Q: What does r2SCAN+rVV10 give for tetragonal KMnAs (P4/nmm)?
A: The largest atomic magnetic moment is 4.06 μB, the volume magnetization μ0M is 0.00 T and the energy advantage of parallel spin alignment over the best alternative arrangement is -386 meV per magnetic atom.
In the lab, it shows an ordered moment of 4.03 μB (powder, for Mn, 14 K, neutron diffraction).

Q: What does HSE give for tetragonal RhTaO4 (I41md)?
A: The calculated E_gap is 2.74 eV.

Q: What does r²SCAN give for monoclinic PbI2 (C2/m)?
A: The electronic contribution to the dielectric constant is 6.50.
Experiment gives PbI2 (P-3m1) an electronic permittivity of 5.9 (along c, infrared reflectivity).

Task: estimate the r²SCAN result for YZn3P3 (R3m).
Answer: theoretical density 4.66 g cm⁻³, energy relative to the most stable decomposition products -17 meV per atom and E_coh 3.42 eV/atom

Q: What does r²SCAN give for monoclinic La4Si3 (C2/c) (remark: the magnetic order is undecided)?
A: The largest atomic magnetic moment is 0.22 μB, the volume magnetization μ0M is 0.16 T, the magnitude of the spin polarisation of the Fermi-level density of states is 16 % and the energy advantage of parallel spin alignment over the best alternative arrangement is 3 meV per magnetic atom.

Task: estimate the a learned potential, harmonic, on a structure that the potential relaxed and DFT didn't result for orthorhombic SrCaHg (Pnma) (element: Sr).
Answer: lowest zone-center optical phonon frequency (MLIP, imaginary shown as negative) 35 cm⁻¹, ML-potential frequency of the top Gamma-point phonon excluding the LO shift 172 cm⁻¹, lowest phonon frequency at cell-doubling wavevectors from a machine-learning potential (negative if imaginary) 21 cm⁻¹, imaginary soft-mode frequency from an ML potential (most negative value, 0 if none) 0 cm⁻¹, maximum phonon frequency (machine-learning potential) 173 cm⁻¹ and average vibrational frequency calculated with a machine-learned force field 90 cm⁻¹

Q: What does r²SCAN give for rhombohedral Rb2Si3O7 (R-3m) (remark: without LO-TO splitting)?
A: The highest Γ-point phonon frequency is 1061 cm⁻¹.

Task: estimate the r2SCAN+D4 result for rhombohedral NbSeBr (R3m).
Answer: electron effective mass m* 3.82 m₀

Q: What does GW (G0W0 from r2SCAN) give for YVO4 (I41/amd) (start: r²SCAN)?
A: The calculated E_gap is 5.16 eV.
In the lab, YVO4 (I41/amd) shows a band gap of 3.7 eV (phosphor host, Eu activated).

Q: What does r²SCAN give for orthorhombic LaRe2Si2 (Imma)?
A: The ΔEf is -0.59 eV/atom.

Task: estimate the r²SCAN result for MgTiRh2 (Fm-3m).
Answer: ΔEf -0.83 eV/atom

Task: estimate the HSE result for trigonal Li2SiF6 (P-31m).
Answer: calculated direct gap Eg^dir 11.26 eV